{"formula": "IrAg2CuAl2", "sg": "P-4m2", "xc": "MACE-MPA-0 (machine-learned potential)", "remark": "without LO-TO splitting", "maximum zone-center phonon frequency (no LO-TO splitting) [1/cm]": 290}
{"formula": "gamma-copper(I) bromide", "sg": "F-43m", "xc": "PET-OMat-S (machine-learned potential)", "remark": "without LO-TO splitting", "maximum zone-center phonon frequency (no LO-TO splitting) [1/cm]": 123, "observed": "highest zone-centre phonon 135 cm⁻¹ (77 K, inelastic neutron scattering)"}
{"formula": "Al2InGaO6", "sg": "P-6m2", "xc": "MACE-MPA-0 (machine-learned potential)", "remark": "without LO-TO splitting", "maximum zone-center phonon frequency (no LO-TO splitting) [1/cm]": 829}
{"formula": "FeZrO3", "sg": "R-3", "xc": "SevenNet-0 (machine-learned potential)", "remark": "not the ground state; without LO-TO splitting", "maximum zone-center phonon frequency (no LO-TO splitting) [1/cm]": 573}
{"formula": "GaAlAs2", "sg": "P3m1", "xc": "PBEsol", "remark": "without LO-TO splitting", "maximum zone-center phonon frequency (no LO-TO splitting) [1/cm]": 367}
{"formula": "SnWS2Se2", "sg": "P3m1", "xc": "rVV10", "remark": "without LO-TO splitting", "maximum zone-center phonon frequency (no LO-TO splitting) [1/cm]": 328}
{"formula": "Ge2Si", "sg": "Imm2", "xc": "r²SCAN", "remark": "without LO-TO splitting", "maximum zone-center phonon frequency (no LO-TO splitting) [1/cm]": 412}
{"formula": "Sr2PbZrO6", "sg": "P4/mmm", "xc": "PBEsol", "remark": "without LO-TO splitting", "maximum zone-center phonon frequency (no LO-TO splitting) [1/cm]": 749}
{"formula": "trigonal tellurium", "sg": "P3121", "xc": "PBEsol", "remark": "without LO-TO splitting", "maximum zone-center phonon frequency (no LO-TO splitting) [1/cm]": 126, "observed": "highest zone-centre phonon 142 cm⁻¹ (Raman)"}
{"formula": "Ag2Ta2P3Cl3", "sg": "Amm2", "xc": "MACE-MPA-0 (machine-learned potential)", "remark": "without LO-TO splitting", "maximum zone-center phonon frequency (no LO-TO splitting) [1/cm]": 344}
{"formula": "TaNb3As2P2", "sg": "Pmm2", "xc": "PET-OMat-S (machine-learned potential)", "remark": "without LO-TO splitting", "maximum zone-center phonon frequency (no LO-TO splitting) [1/cm]": 363}
{"formula": "TiPt2Pd", "sg": "P4mm", "case": "on the lattice of TiCo2Pd", "xc": "PBE", "remark": "without LO-TO splitting", "maximum zone-center phonon frequency (no LO-TO splitting) [1/cm]": 320}
{"formula": "Si2CGe", "sg": "P3m1", "xc": "LDA", "remark": "without LO-TO splitting", "maximum zone-center phonon frequency (no LO-TO splitting) [1/cm]": 720}
{"formula": "Ca2NdIn", "sg": "Fm-3m", "xc": "MACE-MPA-0 (machine-learned potential)", "remark": "without LO-TO splitting", "maximum zone-center phonon frequency (no LO-TO splitting) [1/cm]": 137}
{"formula": "L10 NiCu", "sg": "P4/mmm", "case": "-0.8% biaxial strain in the (001) plane", "xc": "r²SCAN", "remark": "without LO-TO splitting", "maximum zone-center phonon frequency (no LO-TO splitting) [1/cm]": 288}
{"formula": "zinc-blende indium phosphide", "case": "+2% biaxial strain in the (001) plane, other dimensions held", "xc": "LDA", "remark": "without LO-TO splitting", "maximum zone-center phonon frequency (no LO-TO splitting) [1/cm]": 292, "observed": "unstrained InP (zinc blende (B3), F-43m): highest zone-centre phonon 306.9 cm⁻¹ (confocal micro-Raman)"}
{"formula": "CdZn7S8", "sg": "P3m1", "case": "+1.8% shear strain between [0001] and [1-100]", "xc": "r²SCAN", "remark": "without LO-TO splitting", "maximum zone-center phonon frequency (no LO-TO splitting) [1/cm]": 348}
{"formula": "cubic barium stannate", "xc": "PET-OMat-S (machine-learned potential)", "remark": "without LO-TO splitting", "maximum zone-center phonon frequency (no LO-TO splitting) [1/cm]": 567, "observed": "highest zone-centre phonon 723 cm⁻¹ (cubic perovskite, single crystal, LO3 mode, flux-grown, far-IR spectroscopy)"}
{"formula": "copper(II) selenide (CuSe)", "sg": "P4/nmm", "xc": "r²SCAN+rVV10", "remark": "without LO-TO splitting", "maximum zone-center phonon frequency (no LO-TO splitting) [1/cm]": 237, "observed": "CuSe (hexagonal CuSe, P63/mmc): highest zone-centre phonon 262 cm⁻¹ (powder, micro-Raman spectroscopy)"}
{"formula": "SiGe", "sg": "P63/mmc", "xc": "PET-OMAD-S (machine-learned potential)", "remark": "without LO-TO splitting", "maximum zone-center phonon frequency (no LO-TO splitting) [1/cm]": 271, "observed": "Si0.5Ge0.5 (diamond-type random alloy, Fd-3m): highest zone-centre phonon 490 cm⁻¹ (film, 300 K, Raman scattering)"}
{"formula": "ScInN2", "sg": "P4/mmm", "case": "+3.6% uniaxial strain along [110], other dimensions held", "xc": "r²SCAN", "remark": "without LO-TO splitting", "maximum zone-center phonon frequency (no LO-TO splitting) [1/cm]": 518}
{"formula": "Al2AsN", "sg": "P4/mmm", "case": "-4.5% uniaxial strain along [100]", "xc": "LDA", "remark": "without LO-TO splitting", "maximum zone-center phonon frequency (no LO-TO splitting) [1/cm]": 478}
{"formula": "Cu3Ga", "sg": "Pm-3m", "case": "on the lattice of Ni3Ga", "xc": "SevenNet-0 (machine-learned potential)", "remark": "without LO-TO splitting", "maximum zone-center phonon frequency (no LO-TO splitting) [1/cm]": 250}
{"formula": "BaAlSiH", "sg": "P3m1", "xc": "LDA", "remark": "without LO-TO splitting", "maximum zone-center phonon frequency (no LO-TO splitting) [1/cm]": 1243}